Calculated properties

α-Zr₂N₂S, biaxially strained by +1.5% in the (0001) plane by PBEsol => G_VRH 81.49 GPa, E_VRH 208.0 GPa, C11 261.2 GPa, C12 122.6 GPa, C13 95.75 GPa
c-boron nitride, at 6 GPa by PBEsol => G_VRH 398.7 GPa, E_VRH 902.0 GPa, C11 819.8 GPa, C12 201.3 GPa, C44 472.6 GPa; vs measured: BN (cubic, F-43m) at ambient pressure: Young's modulus = 850 GPa (polycrystal, bulk, 100 nm indent depth, nanoindentation), C11 = 820 GPa (298 K), C12 = 190 GPa (298 K), C44 = 480 GPa; BN (zincblende, F-43m) at ambient pressure: shear modulus = 410 GPa (ceramic, resonance ultrasound spectroscopy with micromechanics correction)
Mg3ZnO4 (Cm) by PET-OMAD-S (machine-learned potential) => G_VRH 41.25 GPa, E_VRH 111.3 GPa, highest Γ-point phonon frequency of the simulation cell 533.4 cm⁻¹, mixing energy relative to ZnO and MgO in the P63mc structure -4.170 meV per atom, Poisson's ratio (Voigt–Reuss–Hill average) 0.349, longitudinal sound velocity vl (polycrystalline) 7.089 km/s
AlBaGeH (P3m1) by PET-OMAD-S (machine-learned potential) => G_VRH 35.56 GPa, E_VRH 85.17 GPa, C11 114.8 GPa, C12 31.21 GPa, C13 23.63 GPa, C33 59.28 GPa
TiSiO₄ (titanium orthosilicate) (I4̄m2) by rigid-ion Morse (force field) => G_VRH 89.13 GPa, E_VRH 236.1 GPa, C11 341.0 GPa, C12 208.9 GPa, C13 183.8 GPa, C33 239.5 GPa
bcc niobium metal, at 2 GPa by PET-OMAD-S (machine-learned potential) => G_VRH 23.10 GPa, E_VRH 66.00 GPa, C11 204.6 GPa, C12 128.8 GPa, C44 16.39 GPa, Poisson's ratio (Voigt–Reuss–Hill average) 0.429; vs measured: Nb (Im-3m) at ambient pressure: C12 = 135 GPa (single crystal, 300 K), Poisson's ratio = 0.38; Nb (bcc, Im-3m) at ambient pressure: shear modulus = 37.5 GPa (polycrystal, 298 K, commercial purity), Young's modulus = 104.9 GPa (polycrystal, 298 K), C11 = 246.5 GPa, C44 = 29 GPa
scheelite-type barium tungstate by PBEsol => G_VRH 25.27 GPa, E_VRH 66.89 GPa, C11 98.35 GPa, C12 59.51 GPa, C13 43.93 GPa
MgGeN₂ (magnesium germanium nitride) (P3m1) by PET-MAD-S 1.6 (machine-learned potential) => G_VRH 83.83 GPa, E_VRH 208.8 GPa, C11 261.8 GPa, C12 90.08 GPa, C13 54.36 GPa, C33 310.0 GPa
VTa₃C₄ (Cmmm) by SevenNet-l3i5 (machine-learned potential) => G_VRH 158.3 GPa, E_VRH 407.2 GPa, Poisson's ratio (Voigt–Reuss–Hill average) 0.286, longitudinal sound velocity vl (polycrystalline) 6.544 km/s, shear sound speed (polycrystalline) 3.581 km/s, Debye temperature from elastic constants 538.0 K
2H-tin(IV) sulfide, biaxially strained by -0.75% in the (0001) plane by PBE+D3(BJ) => G_VRH 23.44 GPa, E_VRH 58.10 GPa, C11 132.7 GPa, C12 35.07 GPa, C13 13.72 GPa, C33 30.90 GPa; vs measured: unstrained SnS2 (2H (also labelled 1T), trigonal berndtite, P-3m1): C33 = 39 GPa (single crystal, 295 K, rho*v_L^2 from time-domain Brillouin scattering velocity)
diamond-cubic Ge (Fd-3m), at 4.5 GPa by PBEsol => G_VRH 52.22 GPa, E_VRH 130.9 GPa, C11 138.1 GPa, C12 63.75 GPa, C44 65.61 GPa; vs measured: Ge (Fd-3m) at ambient pressure: shear modulus = 54.8 GPa, Young's modulus = 132 GPa, C11 = 128.53 GPa (single crystal, 293 K, high purity), C12 = 48.3 GPa (single crystal, 300 K), C44 = 66.66 GPa (single crystal, 298 K)
zinc-blende ZnSe by LDA => G_VRH 31.47 GPa, E_VRH 82.42 GPa, C11 98.56 GPa, C12 58.94 GPa, C44 42.92 GPa, Poisson's ratio (Voigt–Reuss–Hill average) 0.310; vs measured: shear modulus = 29 GPa (polycrystal, 298 K), Young's modulus = 71 GPa (Kodak Irtran 4), C11 = 89.5 GPa (zinc blende), C12 = 48.81 GPa (single crystal), C44 = 44.05 GPa (single crystal), Poisson's ratio = 0.28 (zinc blende)